Calculations on Cs3Co2O5 (Pm) with r²SCAN+U yield a calculated direct gap Eg^dir of 1.78 eV. Calculations on Ag2Se (No. 115) with PBE yield a calculated direct gap Eg^dir of 2.13 eV. As measured, Ag2Se (P212121) has a band gap of 0.2 eV (polycrystal). Calculations on inverse perovskite Sr3SbN with HSE06 yield a calculated direct gap Eg^dir of 0.95 eV. Experimentally, it has a band gap of 1.15 eV (powder, diffuse reflectance). With LDA, we obtain for BiO2 (No. 15) a calculated direct gap Eg^dir of 0.68 eV. Measurements on it find an optical gap of 2.0 eV (at an unstated temperature). With r2SCAN, we obtain for Fe2AgO4 (No. 2) a calculated direct gap Eg^dir of 0.47 eV. Calculations on GaY2LaO6 (No. 36) with r²SCANh yield a calculated direct gap Eg^dir of 5.52 eV and a ρ_calc of 5.72 g/cc. With r2SCAN, we obtain for Ni2CoO2(BO3) (P2/m) a calculated direct gap Eg^dir of 0.62 eV. Calculations on Ag2KPS4 (No. 121) with HSE06 yield a calculated direct gap Eg^dir of 2.80 eV. With HSEsol, we obtain for TlPbCl3 (R3c) a calculated direct gap Eg^dir of 3.84 eV, a ρ_calc of 5.23 g/cc and an energy above the convex hull of competing phases of 27 meV/atom. With HSE06, we obtain for ThNI (No. 129) a calculated direct gap Eg^dir of 3.72 eV. With HSE06, we obtain for chalcopyrite MgSiP2 (No. 122) a calculated direct gap Eg^dir of 1.96 eV. In experiments on it, the band gap is 2.03 eV (chalcopyrite, 298 K, pseudodirect, E perpendicular to c, photoconductivity). Calculations on CsCuHfS3 (Cmcm) with HSE06 yield a calculated direct gap Eg^dir of 1.66 eV. In experiments on it, the band gap is 1.7 eV (powder, diffuse reflectance). With PBE+U, we obtain for NiPbO3 (No. 62) a calculated direct gap Eg^dir of 0.13 eV. Calculations on beta-HgAg2I4 with HSE06 yield a calculated direct gap Eg^dir of 2.21 eV. As measured, HgAg2I4 (I-4) has a band gap of 2.45 eV (nanostructure, diffuse reflectance). Calculations on Pb4TlCs3 (No. 63) with HSE06 yield a calculated direct gap Eg^dir of 0.99 eV. With HSE06, we obtain for Au6SeS3 (P1) a calculated direct gap Eg^dir of 2.54 eV. Calculations on Li4CO4 (No. 63) with HSE06 yield a calculated direct gap Eg^dir of 8.03 eV. With HSE06, we obtain for SnMgLi2S4 (No. 31) a calculated direct gap Eg^dir of 3.49 eV. With HSE06, we obtain for BaSiF6 (R-3m) a calculated direct gap Eg^dir of 10.30 eV. With r²SCAN+U+rVV10, we obtain for TiCl3 (No. 65) a calculated direct gap Eg^dir of 1.21 eV. Calculations on RuCs3O5 (No. 72) with r2SCAN yield a calculated direct gap Eg^dir of 0.70 eV. With r2SCAN, we obtain for NaHg4F5 (Pmn21) a calculated direct gap Eg^dir of 2.77 eV. With r²SCAN+U, we obtain for Cr2KF6 (No. 2) a calculated direct gap Eg^dir of 1.17 eV. With r²SCAN+rVV10, we obtain for VS (No. 194) a calculated direct gap Eg^dir of 1.22 eV. With r²SCAN+rVV10, we obtain for TaIrKO6 (No. 44) a calculated direct gap Eg^dir of 0.30 eV. With r2SCAN, we obtain for VMgKO4 (No. 148) a calculated direct gap Eg^dir of 4.20 eV. With HSE06, we obtain for Cu3TaTe4 (P-43m) a calculated direct gap Eg^dir of 2.25 eV. Calculations on CsBaF3 (R3c) with HSE06 yield a calculated direct gap Eg^dir of 7.71 eV. With HSE06, we obtain for ZrBr2 (No. 160) a calculated direct gap Eg^dir of 1.91 eV. With HSE06, we obtain for spinel Rh2ZnO4 a calculated direct gap Eg^dir of 2.90 eV. Experimentally, it has a band gap of 2.2 eV (spinel, approximate value). Calculations on Fe(OH)Cl2·H2O (No. 1) with r2SCAN yield a calculated direct gap Eg^dir of 1.92 eV. Calculations on PaCsS3 (No. 166) with HSE06 yield a calculated direct gap Eg^dir of 2.18 eV and a calculated band-gap energy (incl. SOC) of 2.08 eV.